Simulation summary

Formula & Space group & Case & Theory & Remark & Result & measured \\
\hline
Al$_{4}$Cu$_{2}$Co$_{3}$Ti$_{3}$ & C222 & - & MACE-MPA-0 (machine-learned potential) & without LO-TO splitting & top zone-centre optical mode 421 1/cm & - \\
Co$_{2}$LuGeSi & I4mm & - & RPBE & - & electronic DOS in a window of about ±0.2 eV centered on the Fermi energy 0.564 states/eV per atom & - \\
Hf2TiSnS8 & - & sheet & GGA-PBEsol & - & valence band maximum below the vacuum level 6.31 eV & - \\
bct Sn & I4/mmm & - & WC & - & electronic DOS in a window of about ±0.2 eV centered on the Fermi energy 0.537 states/eV per atom; Fermi-surface average of v$_{F}$ 14.94 10⁵ m/s; G$_{VRH}$ 13.94 GPa; modulus of elasticity (Hill average) 38.47 GPa; second-order elastic constant C$_{11}$ 62.21 GPa; second-order elastic constant C$_{12}$ 47.58 GPa & Sn (I41/amd): shear modulus = 20.8 GPa (polycrystal, rolled); Sn (tetragonal (white tin), I41/amd): Young's modulus = 53 GPa \\
Sr$_{4}$As$_{3}$ & I$\bar{4}$3d & - & PET-OMat-S (machine-learned potential) & - & average volume per atom 30.8 Å^3/atom & Sr4As3 (Pbam): volume = 30.46 Å³/atom (diffraction) \\
λ-LaBO$_{3}$ & - & at 6 GPa & HSE06 & - & calculated lowest direct bandgap 6.971 eV & - \\
Li$_{3}$SbTe$_{4}$ & P$\bar{4}$3m & - & GGA-PBE & - & ρ 3.405 g/cm³; mean nearest-neighbour distance 2.792 Å; unit-cell parameter a 6.829 Å; average nearest-neighbor distance at the 4-coordinate Te site 2.851 Å & - \\
Nb3Ga & Pm-3m & - & GGA-PBE & doubtful & Fermi-surface average of v$_{F}$ 3.202 10⁵ m/s & - \\
SnSi$_{2}$Ge$_{3}$ & I$\bar{4}$m2 & under biaxial strain of +0.75% in the (001) plane & LDA & - & average volume per atom 23.2 Å^3/atom & - \\
MgBaTe$_{2}$O$_{7}$ & Ama2 & +1.5% strain applied along the [100] axis & PET-OMat-S (machine-learned potential) & - & strain energy 1.771 meV/atom; uniaxial stress (tension positive) 2.549 GPa & - \\
BiFeLa$_{2}$O$_{6}$ & R$\bar{3}$ & - & GGA-PBE & not the ground state & m$_{e}$* 0.87 m_e & - \\
NbBSi2 & R3m & - & optB88-vdW & - & calculated band-gap energy 0.00 eV & - \\